DFT results

r2SCAN run on VMo₂N₄ (space group Pm) finished: mean atomic volume = 10.3 Å^3/atom
r2SCAN run on Cu₃Zn₂O₅ (space group C2) finished: mean atomic volume = 11.2 Å^3/atom
r2SCAN run on low-temperature Mn₄Al₁₁, nonmagnetic calculation finished: mean atomic volume = 13.7 Å^3/atom; vs measured: Mn4Al11 (P-1): volume = 14.45 Å³/atom (diffraction)
LDA run on CdGa₆GeAs₈ (space group F4̄3m) finished: mean atomic volume = 22.7 Å^3/atom
r2SCAN+rVV10 run on CuAlN₂ (space group I4̄2d) finished: mean atomic volume = 10.6 Å^3/atom
r2SCAN run on Zr₂Ta₂Mn₃ (space group I4/mmm) finished: mean atomic volume = 17.2 Å^3/atom
r2SCAN+rVV10 run on ScHf(CN₂)₂N (space group P3c1) finished: mean atomic volume = 12.7 Å^3/atom
HSE06 run on Sr₃IrO₅ (space group C2/c) finished: mean atomic volume = 14.7 Å^3/atom
r2SCAN run on Mg₄In₂O₆(O₂) (space group P1) finished: mean atomic volume = 10.8 Å^3/atom
r2SCAN run on YBi₂SbO₇ (space group Amm2), nonmagnetic calculation finished: mean atomic volume = 14.1 Å^3/atom
r2SCAN+U run on Zn₃FeO₄ (space group Cmcm) finished: mean atomic volume = 12.1 Å^3/atom
r2SCAN run on V₃C₂ (space group Cmcm) finished: mean atomic volume = 9.7 Å^3/atom